Simulation summary

HfPt2S3Se3 [#8], freestanding sheet, 2-layer slab; HSE06+D3; calculated band gap 1.3 eV
V2Mo (1 1 0) surface [#139], film 6.4 angstroms in thickness; r2SCAN+SOC; calculated band gap 0.0 eV
AuCuSeS3 (0 0 1) surface [#11], film 22.9 angstroms in thickness; DFT (r2SCAN); calculated band gap 0.6 eV
Ta2Nb [I4/mmm], (100) surface, 8.2 Å film; DFT (PBEsol); calculated band gap 0.0 eV
CsRbPbCd2Se4 [#8]; hybrid DFT (HSE06); calculated band gap 2.1 eV
VW2Ge3Si3 (1 1 0) surface [#107], film 9.1 angstroms in thickness; r2SCAN+SOC; calculated band gap 0.0 eV
In3PAs2 (1 0 0) surface [#44], film 4.3 angstroms in thickness; hybrid DFT (HSE06); calculated band gap 2.3 eV [experimental value: bulk In3PAs2 (alloy, F-43m): band gap = 0.7 eV (0 K, transmission edge and photoluminescence)]
FeAsP [#10]; PBEsol+DMFT; calculated band gap 0.0 eV
rock-salt thulium monosulfide; DFT (r2SCAN); calculated band gap 0.0 eV
Hf6ZrTiN2 [#225]; HISS; calculated band gap 0.0 eV
Pt2NiCuAl6 [Cm], (010) surface, 6.2 Å film; DFT (r2SCAN); calculated band gap 0.0 eV
Hf3TiTe8 [#166]; HSE06+D3(BJ); calculated band gap 0.0 eV
ZrRuRhGa (1 1 0) surface [#216], film 4.4 angstroms in thickness; DFT (PBEsol); calculated band gap 0.0 eV
TaCu2Zn3 (1 1 0) surface [#123], film 6.0 angstroms in thickness; r2SCAN+SOC; calculated band gap 0.0 eV
Sr2ZnPAs (1 0 0) surface [#11], film 14.1 angstroms in thickness; DFT (PBEsol); calculated band gap 0.5 eV
Hf2SiAsTe2 [#115]; HSE06+D3(BJ); calculated band gap 0.0 eV